Simulation summary

[HSE06] sodium yttrium pyrophosphate [No. 4], antimony dopant on a phosphorus site (site 1 of 2), 1 of 8 replaced: cell parameter a = 7.147 angstrom, lattice parameter b = 5.478 angstrom, c = 8.794 angstrom, ⟨d⟩ from the doped site to its 4 NNs = 1.858 angstrom, atomic volume change ΔΩ/Ω_0 = 3.177 %
[r²SCAN] Hf1 Mg1 O6 Sc2 [No. 146]: cell parameter a = 5.311 angstrom, c = 14.21 angstrom
[r²SCAN] Ag8 F27 Ga4 Mg4 O1 [No. 6]: cell parameter a = 7.571 angstrom, lattice parameter b = 7.242 angstrom, c = 10.21 angstrom
[HSE06] gallium vanadate [No. 13]: cell parameter a = 4.442 angstrom, lattice parameter b = 5.472 angstrom, c = 4.742 angstrom, crystal density = 5.322 g cm⁻³, avg. NN distance r_NN = 1.794 angstrom, average bond length from Ga to its 6 closest atoms = 1.997 angstrom
[r²SCAN] Al1 Au2 [No. 36]: cell parameter a = 3.377 angstrom, lattice parameter b = 8.894 angstrom, c = 6.883 angstrom, crystal density = 13.52 g cm⁻³, avg. NN distance r_NN = 2.657 angstrom, shortest interatomic distance = 2.615 angstrom
[r²SCAN] Ge1 O8 Ti1 Zr2 [No. 82], aluminum dopant on a germanium site, 1 of 4 replaced: cell parameter a = 4.924 angstrom, c = 10.50 angstrom, ⟨d⟩ from the doped site to its 4 NNs = 1.791 angstrom, atomic volume change ΔΩ/Ω_0 = -0.058 %
[r²SCAN] Co5 Fe6 Pt1 [No. 164], aluminum dopant on an iron site (next to 8 Co and 6 Fe), 1 of 18 replaced: cell parameter a = 4.078 angstrom, c = 9.977 angstrom, ⟨d⟩ from the doped site to its 14 NNs = 2.657 angstrom, atomic volume change ΔΩ/Ω_0 = 0.235 %
[r²SCAN] Hg1 S4 Zn3 [No. 31], indium dopant on a zinc site (site 1 of 2), 1 of 12 replaced: cell parameter a = 7.857 angstrom, lattice parameter b = 6.805 angstrom, c = 6.473 angstrom, ⟨d⟩ from the doped site to its 4 NNs = 2.490 angstrom, atomic volume change ΔΩ/Ω_0 = 3.029 %
[r²SCAN] Ga4 Pd3 Y1 [No. 123], silver dopant on a palladium site (8-fold site), Ag doping level: 16.7%: cell parameter a = 4.114 angstrom, c = 8.685 angstrom, ⟨d⟩ from the doped site to its 8 NNs = 2.629 angstrom, atomic volume change ΔΩ/Ω_0 = 1.507 %
[r²SCAN] Ga1 Li2 Rh1 [No. 216]: cell parameter a = 5.937 angstrom [lab value: a = 6.032 Å]
[PBEsol] F6 Na1 Os1 [No. 5]: cell parameter a = 5.242 angstrom, lattice parameter b = 9.051 angstrom, c = 5.022 angstrom, crystal density = 4.561 g cm⁻³, avg. NN distance r_NN = 1.939 angstrom, average bond length from Os to its 6 closest atoms = 1.884 angstrom
[r²SCAN] Ir4 Mg1 Y1 [No. 216], platinum dopant on an iridium site, Pt doping level: 3.12%: cell parameter a = 7.439 angstrom, ⟨d⟩ from the doped site to its 6 NNs = 2.664 angstrom, atomic volume change ΔΩ/Ω_0 = 0.140 %
[r2SCAN+D3(BJ)] polonium tetraiodide [No. 15], antimony dopant on a polonium site, 1 of 8 replaced: cell parameter a = 13.68 angstrom, lattice parameter b = 8.559 angstrom, c = 7.396 angstrom, ⟨d⟩ from the doped site to its 6 NNs = 2.998 angstrom, atomic volume change ΔΩ/Ω_0 = -0.816 %
[HSE06+D3] Ga1 S2 [No. 2]: cell parameter a = 3.681 angstrom, lattice parameter b = 5.250 angstrom, c = 7.513 angstrom, crystal density = 3.182 g cm⁻³, avg. NN distance r_NN = 2.205 angstrom, mean layer spacing = 5.091 angstrom
[HSE06] Br1 Cl2 Cs3 [No. 164]: cell parameter a = 5.048 angstrom, c = 12.38 angstrom, crystal density = 3.339 g cm⁻³, avg. NN distance r_NN = 3.554 angstrom, shortest interatomic distance = 3.536 angstrom
[r²SCAN] silver aluminum telluride [No. 122], scandium dopant on a silver site, 1 of 10 replaced: cell parameter a = 6.402 angstrom, c = 12.15 angstrom, ⟨d⟩ from the doped site to its 4 NNs = 2.867 angstrom, atomic volume change ΔΩ/Ω_0 = 1.278 %
[r²SCAN] Au2 Nb1 [No. 63]: cell parameter a = 8.587 angstrom, lattice parameter b = 5.028 angstrom, c = 4.822 angstrom, crystal density = 15.53 g cm⁻³, avg. NN distance r_NN = 2.849 angstrom, shortest interatomic distance = 2.845 angstrom
[r²SCAN] Bi1 La3 Se2 [No. 164], sulfur dopant on a selenium site, 1 of 8 replaced: cell parameter a = 4.452 angstrom, c = 10.80 angstrom, ⟨d⟩ from the doped site to its 6 NNs = 2.993 angstrom, atomic volume change ΔΩ/Ω_0 = -0.817 %
[r²SCAN] Sr3V2O8 [R-3m], In substituting for Sr (10-fold site), 8.33% In: cell parameter a = 5.620 angstrom, c = 19.95 angstrom, ⟨d⟩ from the doped site to its 10 NNs = 2.736 angstrom, atomic volume change ΔΩ/Ω_0 = -0.448 %
[HSE06] C4 K3 N4 O2 Re1 [No. 2], boron dopant on a carbon site (site 1 of 2), 1 of 8 replaced: cell parameter a = 6.461 angstrom, lattice parameter b = 7.049 angstrom, c = 7.561 angstrom, average nearest-neighbor distance at the doped site = 1.304 angstrom, atomic volume change ΔΩ/Ω_0 = 1.099 %
[r²SCAN] Ca1 Rh8 Sr3 [No. 8]: cell parameter a = 9.368 angstrom, lattice parameter b = 5.408 angstrom, c = 9.357 angstrom
[r²SCAN] Al4 W1 [No. 8], tantalum dopant on a tungsten site (10-fold site), 1 of 6 replaced: cell parameter a = 5.254 angstrom, lattice parameter b = 17.75 angstrom, c = 5.209 angstrom, ⟨d⟩ from the doped site to its 10 NNs = 2.726 angstrom, atomic volume change ΔΩ/Ω_0 = 0.657 %
[r²SCAN] Ca2 Cl2 Te1 [No. 164], bromine dopant on a tellurium site, 1 of 6 replaced: cell parameter a = 4.502 angstrom, c = 7.962 angstrom, ⟨d⟩ from the doped site to its 6 NNs = 3.317 angstrom, atomic volume change ΔΩ/Ω_0 = -1.012 %
[r²SCAN] Al4 In3 N7 [No. 44], carbon dopant on a nitrogen site (next to 3 Al and 1 In), 1 of 14 replaced: cell parameter a = 3.283 angstrom, lattice parameter b = 23.45 angstrom, c = 4.565 angstrom, ⟨d⟩ from the doped site to its 4 NNs = 2.034 angstrom, atomic volume change ΔΩ/Ω_0 = 1.187 %
[HSE06] Ca1 O5 Te1 Zn1 [No. 15]: cell parameter a = 6.803 angstrom, lattice parameter b = 9.203 angstrom, c = 7.454 angstrom, crystal density = 4.950 g cm⁻³, avg. NN distance r_NN = 1.968 angstrom, β (conventional cell) = 115.8 °
[r²SCAN] Co1 Nb3 S6 [No. 182], antimony dopant on a niobium site (site 1 of 2), 1 of 12 replaced (remark: doubtful: a missing or small moment may come from starting with too little spin, or none): cell parameter a = 5.823 angstrom, c = 11.71 angstrom
[r²SCAN] Ga2 In5 P7 [No. 160], germanium dopant on a gallium site (site 2 of 2), 1 of 6 replaced: cell parameter a = 4.104 angstrom, c = 69.99 angstrom, ⟨d⟩ from the doped site to its 4 NNs = 2.491 angstrom, atomic volume change ΔΩ/Ω_0 = 0.517 %
[r²SCAN] TiSn3S6Se2 [C2]: cell parameter a = 12.63 angstrom, lattice parameter b = 7.397 angstrom, c = 7.397 angstrom
[PBEsol] Al6 C3 N2 [No. 166], bromine dopant on a carbon site (4-fold site), 1 of 9 replaced: cell parameter a = 3.302 angstrom, c = 40.88 angstrom, ⟨d⟩ from the doped site to its 4 NNs = 2.524 angstrom, atomic volume change ΔΩ/Ω_0 = 3.978 %
[r²SCAN] Hf1 N8 Ti7 [No. 12], zirconium dopant on a titanium site (site 4 of 4), 1 of 21 replaced: cell parameter a = 6.073 angstrom, lattice parameter b = 8.590 angstrom, c = 6.082 angstrom, ⟨d⟩ from the doped site to its 6 NNs = 2.190 angstrom, atomic volume change ΔΩ/Ω_0 = 1.319 %
[r²SCAN] PtBi2 [P-3m1], Sb substituting for Bi, 5.56% Sb: cell parameter a = 4.089 angstrom, c = 5.636 angstrom, ⟨d⟩ from the doped site to its 3 NNs = 2.668 angstrom, atomic volume change ΔΩ/Ω_0 = -1.014 %
[r²SCAN] Mg3Sc2Au2Zn [P-4m2], Ni substituting for Zn, 1 in 4: cell parameter a = 4.684 angstrom, c = 6.723 angstrom, ⟨d⟩ from the doped site to its 8 NNs = 2.766 angstrom, atomic volume change ΔΩ/Ω_0 = -0.690 %